Computed values

Calculations on NiS [Pm-3m, no. 221] with DFT-r2SCAN yield a shear modulus of elasticity of 48 GPa and an E of 124 GPa.
With DFT-PBEsol, we obtain for TlLa2VMo2O12 [C2/c] an atomic volume of 14.4 Å3/atom.
With r2SCAN, for the best-conducting or the mean polarisation, we obtain for W3O8 [Pbam] an energy of the first plasmon for the polarisation of highest conductivity or averaged over polarisations of 2.17 eV.
Calculations on TiIr [P4/mmm] with DFT-r2SCAN yield a current spin polarisation (positive for majority spin) of 0.00 %, a minimum directional plasma frequency of 5.61 eV, a largest principal value of the plasma frequency tensor of 7.22 eV, a product of bulk resistivity and electron mean free path of 6.8 10⁻¹⁶ Ω m², a ρ × λ (best axis) of 5.3 10⁻¹⁶ Ω m² and a resistivity scaling figure of merit ρ_0 × λ (worst axis) of 8.0 10⁻¹⁶ Ω m².
With r2SCAN+rVV10, we obtain for the (101) surface of ScMgAl2 [P4/mmm] a specific surface energy of 1.63 J m-2.
Calculations on KCoO2 [P21/c] with r2SCAN+U+rVV10 yield an atomic volume of 15.9 Å3/atom. When KCoO2 (P4/nmm) is measured, the volume is 14.36 Å³/atom (diffraction).
With DFT-r2SCAN, we obtain for HgZnSe2 [Pna21, no. 33] an E_form of -0.54 eV/atom.
Calculations on NaLi2Bi [Fm-3m, no. 225] (temperature: 300, bands: hse06, carriers: electrons, doping: 19) with r2SCAN's bands fitted to HSE06's (with spin-orbit coupling) yield a HSE06+SOC band gap of the bands used of 0.21 eV.
Calculations on VReS4 [Pmma, no. 51] with r2SCAN+rVV10 yield a shear modulus of elasticity of 39 GPa and an E of 96 GPa.
Calculations on KNbTe2 [P63/mmc, no. 194] with DD-RSH-CAM with spin-orbit coupling yield a computed DD-RSH-CAM E_g(min. direct) − E_g(fundamental) of 0.03 eV.
Calculations on CsSbSe4 [P-1, no. 2] with DFT-HSE06 yield a computed minimum direct band gap of 1.94 eV and a computed band gap with SOC of 1.67 eV.
Calculations on MnFe3(PO4)4 [Pc, no. 7] with r2SCAN+U yield a largest atomic magnetic moment of 3.97 μB, a μ_0M of 0.00 T and an energy of the lowest non-ferromagnetic order relative to the ferromagnetic state of -42 meV per magnetic atom.
With DFT-r2SCAN, we obtain for LiPd2 [R-3m, no. 166] an atomic volume of 14.2 Å3/atom.
With DFT-r2SCAN, we obtain for Pd3TeO6 [C2/m] a compression modulus of 139 GPa.
Calculations on GaSiO2N [C2/m] with DFT-HSE06 yield a computed minimum direct band gap of 5.23 eV.
With DFT-r2SCAN, we obtain for Sc4SbTeBr4 [P2/m, no. 10] an E_form of -1.53 eV/atom.
With DFT-r2SCAN, we obtain for Lu2Ge2O7 [C2/m, no. 12] a computed E_g of 4.51 eV.
With DFT-HSE06, we obtain for NbSbO5 [P21/c] an E_form of -2.02 eV/atom.
Calculations on Mg11CdO12 [P4/mmm, no. 123] with DFT-HSE06 yield a computed E_g of 2.93 eV.
With DFT-r2SCAN, we obtain for Lu3ZrHgTl3 [P4mm, no. 99] an E_form of -0.30 eV/atom.
Calculations on orthorhombic SrSnO3 [Pnma, no. 62] with DFT-r2SCAN yield a computed E_g of 2.63 eV. In experiments on it, the band gap is 3.93 eV.
Calculations on TbNbO4 [C2/c] with DFT-r2SCAN (remark: 4f levels left out) yield a computed E_g of 4.16 eV.
Calculations on BaCa3Se4 [R-3m, no. 166] with DFT-HSE06 yield a computed minimum direct band gap of 3.45 eV.
Calculations on Y2ZnAlSiAsO2 [R3m, no. 160] with r2SCAN+rVV10 yield an E_form of -1.91 eV/atom.
With DFT-r2SCAN, we obtain for Be3MoN4 [P-43m, no. 215] a shear modulus of elasticity of 115 GPa and an E of 288 GPa.
With DFT-HSE06, we obtain for CdZnO2 [P-4m2, no. 115] a net magnetization of 0.00 μ_B/atom.
Calculations on Mn4FeS5 [P4/nmm, no. 129] with DFT-r2SCAN yield a compression modulus of 68 GPa.
Calculations on Tl3ReO6 [P-1] with DFT-HSE06 yield a computed E_g of 2.84 eV.
Calculations on SrHf2N3 [P-3m1, no. 164] with DFT-r2SCAN yield a reflectance contrast between polarisations at 555 nm of 4 points.
Calculations on In2TeSe [R3m] with r2SCAN+rVV10 yield a shear modulus of elasticity of 14 GPa and an E of 35 GPa.
With r2SCAN+rVV10, we obtain for PbTe2 [Pa-3, no. 205] a shear modulus of elasticity of 6 GPa and an E of 18 GPa.
With DFT-r2SCAN, we obtain for Cu3InS4 [I-42m, no. 121] an E_form of -0.47 eV/atom.